Calculated properties

an independent-particle absorption spectrum (r2SCAN+rVV10, shifted to HSE06's gap) run on SnF3 [R-3] finished: optical birefringence at 589 nm = 0.026, real part of the complex refractive index at 589 nm = 1.69, calculated absorption onset relative to the band gap = 0.27 eV
DFT-HSE06 run on tetragonal PrVO4 [No. 141] (remark: 4f levels left out) finished: calculated Eg^dir = 4.53 eV; vs measured: band gap = 3.06 eV (optical absorption)
DFT-r2SCAN run on ZrCr2H4 [No. 88] finished: maximum zone-center phonon frequency without the nonanalytic correction = 1386 1/cm, minimum optical vibrational frequency = 125 1/cm, vibrational frequency of hydrogen moving in phase with its own copies = 1098 1/cm
DFT-r2SCAN run on Se2S [No. 156] finished: hole effective mass in the heaviest direction = 0.50 m0, energy separation to the next band at the valence band maximum = 0.64 eV, minimum energy separation to the next conduction band for states near the CBM = 0.48 eV, minimum splitting between the top two valence bands near the VBM = 0.44 eV, mean in-plane me* (r²SCAN) = 0.11 m0
DFT-r2SCAN run on Ba2VN3 [No. 64] finished: high-frequency dielectric constant = 6.46
r2SCAN+rVV10 run on TiTa4W [No. 123] finished: ΔHf = 0.01 eV per atom
DFT-r2SCAN run on otavite (CdCO3) [No. 167] finished: electron density-of-states effective mass = 0.68 m0, smallest principal value of the conduction-band effective mass tensor = 0.45 m0, electron effective mass in the heaviest direction = 1.64 m0, vertical energy gap from the conduction band edge to the next band up = 1.50 eV, hole density-of-states effective mass = 5.13 m0, effective hole mass mh* along the direction of smallest mass = 1.49 m0
DFT-r2SCAN run on rocksalt ZrO [No. 225] finished: ρ = 7.44 g/cm³, cohesive energy of the solid = 6.71 eV per atom, DOS at EF = 0.447 per eV per atom
DFT-r2SCAN run on TiGeO4 [No. 119] finished: r2SCAN high-frequency relative permittivity = 4.87
DFT-r2SCAN run on Cs2ZrO3 [No. 63] finished: r2SCAN high-frequency relative permittivity = 3.38
r2SCAN+rVV10 run on Ga2GeI2 [No. 156] finished: atomic volume = 31.1 Å^3/atom
DFT-r2SCAN run on Cu2BeSiSe4 [No. 82], temperature: 300 finished: lattice thermal conductivity along the most conductive direction at room temperature (BTE, r2SCAN) = 7.07 W m-1 K-1, lowest directional κL at room temperature (r2SCAN, phonon BTE) = 6.71 W m-1 K-1, κph anisotropy ratio (max/min, 300 K, r2SCAN-BTE) = 1.05, average LTC at room temperature excluding isotope scattering, from r2SCAN Boltzmann transport calculations = 6.90 W m-1 K-1, mean relative phonon linewidth at room temperature (BTE, r2SCAN) = 1.6 %, fractional contribution of intermode tunnelling to κph at room temperature from the phonon Boltzmann equation in r2SCAN = 2 %